First-principles data

MgAl2TiO6 (R-3); PET-OMat-S (machine-learned potential); volume per atom: 10.6 A^3/atom
Li2PbGeTe4 (I-42m); vdW-DF3-opt2; formation enthalpy: -0.48 eV atom⁻¹
RbNaH2Cl4 (I422); r2SCAN meta-GGA (remark: without LO-TO splitting); highest phonon wavenumber at q = 0 (without LO–TO splitting): 879 cm-1
Ac4N2Se3 (C2/m); DFT (PBEsol); formation enthalpy: -1.75 eV atom⁻¹
Ti3SO5 (P31m); HSE06+D3(BJ); volume per atom: 13.2 A^3/atom
Ca3S2Se (P-3m1), -3.6% biaxial strain in the (10-10) plane, other dimensions held; HSE06 hybrid DFT; theoretical band-gap energy: 2.89 eV
delafossite silver indium oxide, -2.4% uniaxial strain along [1-100]; HSE06 hybrid DFT (remark: without LO-TO splitting); highest phonon wavenumber at q = 0 (without LO–TO splitting): 621 cm-1 [expt.: unstrained AgInO2 (3-layer polytype, R-3m): highest zone-centre phonon = 614 cm⁻¹ (powder, Raman)]
Ba2LaNdN2 (P4mm); MACE-MPA-0 (machine-learned potential) (remark: doubtful: the cell and its end members may not have kept one structure); mixing enthalpy with respect to P4/nmm BaLaN and P4/nmm BaNdN: 1.543 meV per atom